With PBE, we obtain for Ru2Fe4CoNi5 (I4mm) a mean density of states in a window of roughly ±0.4 eV centred on EF of 0.939 states/eV per atom, a spin polarisation in the vicinity of the Fermi level of -20.46 % and a max. atomic spin moment ms of 2.782 μ_B. With GFN1-xTB (tight binding), we obtain for a substitutional aluminum impurity at the titanium site (AlTi) in a sheet of Se4 Ti1 Zr1 (+0.5% in-plane biaxial strain, 16.7% Al doping) a mean density of states in a window of roughly ±0.4 eV centred on EF of 0.869 states/eV per atom. Calculations on cubic Li1 Mn1 Pd2 (Fm-3m) with r2SCAN yield a mean density of states in a window of roughly ±0.4 eV centred on EF of 0.240 states/eV per atom, a spin polarisation in the vicinity of the Fermi level of -7.61 % and a max. atomic spin moment ms of 4.053 μ_B. Calculations on ReFe3 (P63/mmc) with PBEsol yield a mean density of states in a window of roughly ±0.4 eV centred on EF of 1.007 states/eV per atom. Calculations on MnP-type PtSi with LDA yield a mean density of states in a window of roughly ±0.4 eV centred on EF of 0.235 states/eV per atom. With PBEsol, we obtain for a neutral carbon vacancy defect (VC) in α-Ta2C (P-3m1) (27-atom supercell) a mean density of states in a window of roughly ±0.4 eV centred on EF of 0.412 states/eV per atom. With PBE, we obtain for Ti2TaNbRu8Al4 (I4/mmm) (remark: doubtful) a mean density of states in a window of roughly ±0.4 eV centred on EF of 0.464 states/eV per atom. With r2SCAN, we obtain for a neutral nitrogen vacancy defect (VN) in orthorhombic C1 N1 Nb2 (Imm2) (32-atom supercell) a mean density of states in a window of roughly ±0.4 eV centred on EF of 0.470 states/eV per atom. With vdW-DF, we obtain for a neutral Ir vacancy in SrIrP (P213) (24-atom cell) a mean density of states in a window of roughly ±0.4 eV centred on EF of 0.308 states/eV per atom. Calculations on a substitutional aluminum impurity at the tin site (AlSn) in rhombohedral Ge2 Si1 Sn1 (R3m) (1 out of 7) with PBEsol yield a mean density of states in a window of roughly ±0.4 eV centred on EF of 0.122 states/eV per atom. Calculations on substitutional copper (CuW) in bcc W (1 out of 32) with PBEsol yield a mean density of states in a window of roughly ±0.4 eV centred on EF of 0.476 states/eV per atom. With rev-vdW-DF2, we obtain for a substitutional platinum impurity at the nickel site (PtNi) in tetragonal Ni1 Sc1 (P4/mmm) (biaxial ε∥ = +3% on (001), 6.25% Pt) a mean density of states in a window of roughly ±0.4 eV centred on EF of 0.722 states/eV per atom. Calculations on orthorhombic In1 Li1 N4 Nb2 (F222) with PBE yield a mean density of states in a window of roughly ±0.4 eV centred on EF of 0.308 states/eV per atom. With LAK, we obtain for neutral interstitial zirconium (Zr_i) in tetragonal Sn1 Te1 Zr1 (P4/nmm) (24-atom supercell) a mean density of states in a window of roughly ±0.4 eV centred on EF of 0.448 states/eV per atom. With RPBE, we obtain for the neutral vacancy (VCo) in cubic Co (Fm-3m) (27-atom supercell) a mean density of states in a window of roughly ±0.4 eV centred on EF of 1.117 states/eV per atom, a spin polarisation in the vicinity of the Fermi level of -67.50 %, a total spin moment ms of the cell of 42.47 μ_B and a max. atomic spin moment ms of 1.690 μ_B. Calculations on a substitutional arsenic impurity at the sulfur site (AsS) (next to 3 Ta) in hexagonal Nb1 S4 Ta1 (P6_3/mmc) (12.5% As substitution) with LDA yield a mean density of states in a window of roughly ±0.4 eV centred on EF of 0.541 states/eV per atom. Calculations on trigonal C3 Ge2 Pb1 (P3m1) with vdW-DF-cx yield a mean density of states in a window of roughly ±0.4 eV centred on EF of 0.153 states/eV per atom. With LDA, we obtain for TiMoS2Te2 (P-6m2) a mean density of states in a window of roughly ±0.4 eV centred on EF of 0.600 states/eV per atom and a max. atomic spin moment ms of 0.000 μ_B. With PBEsol, we obtain for cubic C4 Si1 W3 (P-43m) a mean density of states in a window of roughly ±0.4 eV centred on EF of 0.495 states/eV per atom, a G_VRH of 71.00 GPa, a modulus of elasticity (Hill average) of 195.1 GPa, a maximum zone-centre vibrational frequency of the computational cell of 747.3 1/cm, a mixing energy relative to SiC and WC in the F-43m structure of 153.3 meV/atom and a ν_VRH of 0.374. With PBE, we obtain for Si7C (P-43m) a mean density of states in a window of roughly ±0.4 eV centred on EF of 0.075 states/eV per atom. Measurements on Fe (Im-3m) find an ordered moment of 2.2 μB (for Fe, neutron scattering). Calculations on bcc Fe with PBE yield a mean density of states in a window of roughly ±0.4 eV centred on EF of 0.933 states/eV per atom, a spin polarisation in the vicinity of the Fermi level of 30.02 % and a max. atomic spin moment ms of 2.097 μ_B. Calculations on a neutral boron vacancy defect (VB) (site 1 of 4) in orthorhombic B3 Co1 Ni2 (Amm2) (36-atom supercell) with r2SCAN yield a mean density of states in a window of roughly ±0.4 eV centred on EF of 0.418 states/eV per atom. With PBE, we obtain for monoclinic Cr1 N6 Ti4 W1 (C2/m) a mean density of states in a window of roughly ±0.4 eV centred on EF of 0.472 states/eV per atom, a spin polarisation in the vicinity of the Fermi level of 1.35 % and a max. atomic spin moment ms of 2.132 μ_B. With optB88-vdW, we obtain for a neutral carbon vacancy defect (VC) (next to 3 Nb and 3 Ti) in trigonal Al2 C2 Nb3 Ti1 (P3m1) (32-atom supercell) a mean density of states in a window of roughly ±0.4 eV centred on EF of 0.488 states/eV per atom.